GGA-PBEsol gives O5 Ta2 (space group #139) a calculated minimum direct band gap of 1.590 eV. Experiment gives O5 Ta2 (Amm2) a band gap of 4.0 eV (powder, diffuse reflectance).
GGA-PBEsol predicts that Nb2 O5 (space group #59) (-1% [001] uniaxial strain) has a calculated minimum direct band gap of 2.770 eV. In experiments on unstrained Nb2 O5 (orthorhombic T-phase, Pbam), the band gap is 3.42 eV (powder, UV-vis spectroscopy).